Calculations on tetragonal RbO3 (rubidium ozonide) (space group I4/mcm) with r²SCAN yield a ΔE_f of -0.66 eV/atom.
With r2SCAN+rVV10, we obtain for RbK2LuBr6 (space group Pc) a ΔE_f of -2.05 eV/atom.
Calculations on monoclinic Na3BN2 (space group C2/m) with r²SCAN yield a ΔE_f of -0.61 eV/atom.
With r2SCAN+rVV10, we obtain for rhombohedral Ba2PCl (space group R-3m) a ΔE_f of -2.00 eV/atom.
Calculations on monoclinic PbFe2F6 (space group C2/c) with r2SCAN+U yield a ΔE_f of -2.51 eV/atom.
Calculations on orthorhombic NaV2O4 (space group Pmc2_1) with r2SCAN+U yield a ΔE_f of -2.44 eV/atom.
With r²SCAN, we obtain for tetragonal Li4MnCl6F (space group I-4m2) a ΔE_f of -1.97 eV/atom.
With r2SCAN+rVV10, we obtain for Gd2O2(CN2) (space group P-3m1) a ΔE_f of -2.36 eV/atom.
With r²SCAN, we obtain for tetragonal CsCuH4 (space group I4/mcm) a ΔE_f of 0.03 eV/atom.
With r²SCAN, we obtain for cubic ZrIr2Be (space group Fm-3m) a ΔE_f of -0.70 eV/atom.
Calculations on hexagonal Hf5BeGe3 (space group P6_3/mcm) with r²SCAN yield a ΔE_f of -0.63 eV/atom.
With PBE, we obtain for orthorhombic SmRhSe3 (space group Pnma) a ΔE_f of -1.14 eV/atom.
Calculations on orthorhombic NiFeOF3 (space group Pmn2_1) with r2SCAN+U yield a ΔE_f of -2.21 eV/atom.
Calculations on CaCu2P2 (space group I4/mmm) with r2SCAN+rVV10 yield a ΔE_f of -0.66 eV/atom.
With PBE, we obtain for hexagonal BeAl2C2 (space group P6_3mc) a ΔE_f of -0.10 eV/atom.
With r2SCAN+rVV10, we obtain for tetragonal Sr2Bi5O8Cl3 (space group P4/mmm) a ΔE_f of -1.85 eV/atom.
With r²SCAN, we obtain for orthorhombic K2SrSn4 (space group Cmc2_1) a ΔE_f of -0.38 eV/atom.
Calculations on monoclinic KWOF5 (space group Cm) with r2SCAN+rVV10 yield a ΔE_f of -2.96 eV/atom.
Calculations on tetragonal BaPd2PbAs (space group I4/mmm) with r²SCAN yield a ΔE_f of -0.74 eV/atom.
Calculations on monoclinic Li2SeO4·H2O (space group P2_1) with PBE yield a ΔE_f of -1.33 eV/atom. Experimentally, it has a formation enthalpy of -1419 kJ/mol for Li2H2SeO5 (298.15 K, National Bureau of Standards evaluation of thermochemical measurements).
With r2SCAN+U, we obtain for HgNiO2 (space group R-3m) a ΔE_f of -0.84 eV/atom.
With r²SCAN, we obtain for CoAl2 (space group Fd-3m) a ΔE_f of -0.39 eV/atom.
With PBE, we obtain for SrMgSiS4 (space group Ama2) a ΔE_f of -1.37 eV/atom.
With r2SCAN+U, we obtain for monoclinic Cs2CrVF6 (space group C2/m) a ΔE_f of -2.91 eV/atom.